{"compound": "zinc(II) selenide (ZnSe)", "system": "ε_biax = +1% in the (001) plane", "measured": "unstrained ZnSe (F-43m): band gap 2.67 eV (300 K, direct)", "method": "GW (G0W0@PBEsol)", "calculated smallest direct gap [eV]": 1.965}
{"compound": "yttrium scandium aluminum oxide Y₂ScAlO₆", "space_group": "No. 187", "system": "at 3 GPa", "method": "PBE", "calculated smallest direct gap [eV]": 3.128}
{"compound": "gallium aluminum nitride Ga₂AlN₃", "space_group": "No. 156", "system": "ordered P3m1 structure with 33% unlike-atom pairs", "measured": "Ga2AlN3 (alloy, P63mc): band gap 4.09 eV (film, photoluminescence peak)", "method": "PBE0@PBE", "calculated smallest direct gap [eV]": 4.422}
{"compound": "Zr₃Si₃N₈", "space_group": "No. 146", "method": "TASK", "calculated smallest direct gap [eV]": 3.375}
{"compound": "lead titanium oxide (PbTiO₃)", "space_group": "No. 160", "method": "HSE06", "calculated smallest direct gap [eV]": 3.696}
{"compound": "Sr2TiZrO6", "space_group": "P4/mmm", "method": "r²SCANh", "calculated smallest direct gap [eV]": 3.692}
{"compound": "cubic double perovskite Sr₂CdWO₆", "system": "at 2 GPa", "method": "HSE06@PBE", "calculated smallest direct gap [eV]": 4.906}
{"compound": "cesium strontium bromide (CsSrBr₃)", "space_group": "No. 1", "system": "at 1 GPa", "method": "HSE06@PBE", "calculated smallest direct gap [eV]": 5.593}
{"compound": "ordered InSe₀.₇₅S₀.₂₅", "space_group": "No. 156", "system": "ε_biax = +2.4% in the (0001) plane", "method": "PBE+D3(BJ)", "remark": "doubtful: the gap is so narrow that the bands may be crossed or inverted", "calculated smallest direct gap [eV]": 0.087}
{"compound": "scandium aluminum bismuth oxide Sc₂AlBiO₆", "space_group": "No. 146", "method": "PBEsol", "calculated smallest direct gap [eV]": 2.555}
{"compound": "Zn₃SSe₂", "space_group": "No. 156", "method": "GW (G0W0@PBE)", "calculated smallest direct gap [eV]": 2.487}
{"compound": "ordered Sn₀.₂₅Ge₀.₂₅Si₀.₅O₂", "space_group": "No. 44", "method": "r²SCAN", "calculated smallest direct gap [eV]": 3.482}